{"compound": "AlZn₂AgS₄", "space_group": "I4̄2m", "method": "HSE06 hybrid DFT", "calculated E_g [eV]": 3.09}
{"compound": "TiHfS₂Se₂", "space_group": "P1", "method": "SCAN+rVV10", "calculated E_g [eV]": 0.28}
{"compound": "Sn₂Si₇C", "space_group": "R3m", "system": "-1.5% biaxial strain in the (0001) plane", "method": "HSE06 hybrid DFT", "calculated E_g [eV]": 0.00}
{"compound": "half-Heusler ScAuSn", "space_group": "F-43m", "system": "at 2 GPa", "method": "HSE06 hybrid DFT", "calculated E_g [eV]": 0.32}
{"compound": "NiTe", "space_group": "Cmcm", "method": "HISS+SOC", "calculated E_g [eV]": 0.00}
{"compound": "MgCs₂I₂Br₂", "space_group": "I4/mmm", "method": "HISS", "calculated E_g [eV]": 4.66}
{"compound": "Mo₂ZrCN₂", "space_group": "I4mm", "system": "on the lattice of ZrNb2CN2", "method": "HSE06 hybrid DFT", "calculated E_g [eV]": 0.00}
{"compound": "Ti4SnS5Se5", "space_group": "P3m1", "method": "MN15-L", "calculated E_g [eV]": 0.00}
{"compound": "MoNb₄N₅", "space_group": "Amm2", "method": "HSE06 hybrid DFT", "calculated E_g [eV]": 0.00}
{"compound": "VHfCS", "space_group": "P6̄m2", "system": "on the lattice of HfNbCS", "method": "r2SCAN+SOC", "calculated E_g [eV]": 0.00}
{"compound": "Mg6Te5S", "space_group": "P31m", "method": "HSE06 hybrid DFT", "calculated E_g [eV]": 3.13}
{"compound": "SnGe₂S₅Te", "space_group": "P1", "method": "HISS+SOC", "calculated E_g [eV]": 1.02}
{"compound": "AlBiSe3", "space_group": "C2/m", "method": "HSE06+D3(BJ)", "calculated E_g [eV]": 1.59}
{"compound": "LiO", "space_group": "P42/mnm", "system": "-3% biaxial strain in the (001) plane, other dimensions held", "method": "HSE06 hybrid DFT", "calculated E_g [eV]": 5.57, "expt.": "unstrained LiO (P63/mmc): optical gap = 3.0 eV (powder, 295 K, UV/Vis diffuse reflectance)"}
{"compound": "La₂Si₂O₇", "space_group": "C2/m", "system": "on the lattice of La2Ti2O7", "method": "r2SCAN+D3(BJ)-ATM", "calculated E_g [eV]": 4.69}
{"compound": "Sr₃BaS₄", "space_group": "P4/mmm", "system": "at 2 GPa", "method": "r2SCAN meta-GGA", "calculated E_g [eV]": 2.66}
{"compound": "InAl3N4", "space_group": "Amm2", "method": "TASK", "calculated E_g [eV]": 3.04}
{"compound": "AlMo", "space_group": "Cm", "method": "PBEsol+DMFT", "calculated E_g [eV]": 0.00}
{"compound": "Ta₂MgO₆", "space_group": "P4₂/mnm", "system": "+3% biaxial strain in the (001) plane", "method": "RS-DDH", "calculated E_g [eV]": 4.79, "expt.": "unstrained Ta2MgO6 (P42/mnm): band gap = 4.28 eV (absorption edge in optical transmission)"}
{"compound": "C54 TiSi2", "space_group": "Fddd", "system": "+2.4% uniaxial strain along [001]", "method": "DFT-LDA", "calculated E_g [eV]": 0.00, "expt.": "unstrained TiSi2 (Fddd): band gap = 0 eV (a metal, no gap)"}
{"compound": "Cu₂Sr₃BaO₄Se₂", "space_group": "I4mm", "method": "HSE06 hybrid DFT", "calculated E_g [eV]": 0.00}
{"compound": "CdMg₃SSeTe₂", "space_group": "Cm", "system": "at 3 GPa", "method": "r2SCAN meta-GGA", "calculated E_g [eV]": 2.17}
{"compound": "CuNiIrBa", "space_group": "R3m", "system": "+1.6% biaxial strain in the (0001) plane", "method": "r2SCAN meta-GGA", "calculated E_g [eV]": 0.00}
{"compound": "NbCu2", "space_group": "Immm", "method": "r2SCAN meta-GGA", "calculated E_g [eV]": 0.00}